According to HSE03, LiCd₂GaS₄ [I-42m] (+3% biaxial strain in the (001) plane, other dimensions held) has a computed min. direct gap of 2.672 eV, a total energy per atom referenced to zero strain of 12.79 meV per atom and an average in-plane stress (tensile positive) of 2.807 GPa. According to DD-r2SCANH, In₂Si₂S₃O₃ [P1] has a computed min. direct gap of 3.344 eV. At the HSE06 level, CdAl₂SeTe₃ [P1] (on the lattice of ZnAl2SeTe3) shows a computed min. direct gap of 2.682 eV. At the HSE06 level, CsNiH [Cmcm] (on the lattice of FrNiH) (remark: doubtful) shows a computed min. direct gap of 0.580 eV. At the B3PW91 level, YGaN₂ [R3m] shows a computed min. direct gap of 2.710 eV. At the GW (G₀W₀@PBEsol) level, Rb₂PdF₂I₂ [Pmm2] shows a computed min. direct gap of 2.905 eV. At the HSE06 level, MgZn₃S₂Se₂ [R-3m] shows a computed min. direct gap of 0.897 eV. At the r2SCAN+D3(BJ)-ATM level, Ag₂ZrTeO₆ [R3] shows a computed min. direct gap of 1.301 eV. At the M08-HX level, MgTe [Pmmn] shows a computed min. direct gap of 5.160 eV. When MgTe (F-43m) is measured, the band gap is 3.5 eV (quoted in the Experimental column of Table 1). At the WC level, baddeleyite-type TiO₂ [P2₁/c] (+3% biaxial strain in the (001) plane, other dimensions held) shows a computed min. direct gap of 2.377 eV. Experimentally, unstrained TiO2 (anatase, I41/amd) has a smallest direct gap of 3.5 eV. According to HSE06, RhGaS [Pmn2₁] (-1% uniaxial strain along [010]) has a computed min. direct gap of 1.128 eV, a total energy per atom referenced to zero strain of 0.982 meV per atom and a uniaxial stress (tension positive) of -1.941 GPa. At the HSE06 level, CsKCa₂Sb₂ [P4mm] shows a computed min. direct gap of 2.146 eV. According to HSE06, La4Sc2O9 [P3m1] (on the lattice of La4Y2O9) has a computed min. direct gap of 4.661 eV. At the DD-r2SCANH level, CO₂ [C2] shows a computed min. direct gap of 12.66 eV. According to HSE06+D3(BJ), LuSbI6 [C2] (+1% biaxial strain in the (001) plane) has a computed min. direct gap of 3.115 eV, a total energy per atom referenced to zero strain of 0.898 meV per atom and an average in-plane stress (tensile positive) of 0.362 GPa. According to PBEsol, BiGa₂Al₃As₆ [P3m1] (remark: doubtful: the gap is so narrow that the bands may be crossed or inverted) has a computed min. direct gap of 0.618 eV. According to RS-DDH, Ca2SnO4 [Pbam] (at 12 GPa) has a computed min. direct gap of 5.907 eV. As measured, Ca2SnO4 (Pbam) at ambient pressure has a band gap of 5.05 eV. According to RS-DDH, ordered Ba₀.₅Sr₀.₅Te [R-3m] (-1.5% uniaxial strain along [11-20]) has a computed min. direct gap of 3.239 eV. At the rVV10 level, H₅NBr₂ [Imm2] (at 6 GPa) shows a computed min. direct gap of 4.566 eV. At the HSE06 level, monoclinic Ba₂BiTaO₆ (-2% uniaxial strain along [001]) shows a computed min. direct gap of 3.528 eV. Experiment gives Ba2BiTaO6 (R-3) a band gap of 3.2 eV (film, 40 nm, optical absorption). According to HSEsol, CdMg₄SSe₄ [I-4m2] has a computed min. direct gap of 2.890 eV. At the HSEsol+SOC level, Ba₂CdSeO₆ [Fm-3m] shows a computed min. direct gap of 1.690 eV. At the HISS+SOC level, Pb2HfTiO6 [Imm2] (at 8 GPa) shows a computed min. direct gap of 3.650 eV. At the DD-RSH-CAM level, BN [P-6m2] shows a computed min. direct gap of 7.176 eV. In experiments on BN (hexagonal (layered), P63/mmc), the smallest direct gap is 6.42 eV (film, 300 K, photocurrent excitation spectroscopy).